DFT results

Crystal, Symmetry, Case, Theory, Remark, Result, experiment
wurtzite AlN with Zn on 12.5% of the cation sites and Zr on 12.5% of the cation sites, -, "stress-free, one quasi-random Al36Zn6Zr6N48 cell", DFT-PBEsol, not checked against measurements, unit-cell parameter a 3.204 Å; lattice constant c 5.019 Å, -
Li2AuGe, F-43m, -, DFT-PBEsol, -, a-axis lattice constant 6.146 Å, a = 6.17 Å (diffraction)
rutile TiO2, -, "(100) film strained 50% of the way to the lattice of RuO2, space group Pnn2, the ideal rutile cell's axes", DFT (LDA), not checked against measurements, cell parameter a 4.526 Å; length of lattice vector b 4.491 Å; lattice parameter c 2.998 Å; V/Z 30.47 Å3, -
Hf2In5, P4/mbm, -, DFT-r2SCAN, -, a-axis lattice constant 10.319 Å; lattice parameter c 3.056 Å, "a = 10.247, c = 3.057 Å (single crystal, single-crystal X-ray diffraction)"
wurtzite AlN with In on 8.33% of the cation sites, -, "(0001) film at -3% biaxial strain, one quasi-random Al44In4N48 cell", DFT-r2SCAN, not checked against measurements, unit-cell parameter a 3.048 Å; lattice constant c 5.125 Å, -
rock-salt phase of Al0.67Sc0.33N containing 8.33 at.% Ca (cation basis) and 8.33 at.% O (anion basis), -, "stress-free, one quasi-random Al28Sc16Ca4N44O4 cell", DFT-PBEsol, not checked against measurements, unit-cell parameter a 4.283 Å, -
La-doped wurtzite AlN with La on 33.3% of cation sites, -, "(0001) film at +3% biaxial strain, one quasi-random Al32La16N48 cell", r²SCAN+rVV10, not checked against measurements, unit-cell parameter a 3.479 Å; lattice constant c 5.265 Å, -
wurtzite ZnO with Ca on 8.33% of the cation sites, -, "(0001) film at 0% biaxial strain, one quasi-random Zn44Ca4O48 cell", DFT-PBEsol, not checked against measurements, unit-cell parameter a 3.272 Å; lattice constant c 5.230 Å, -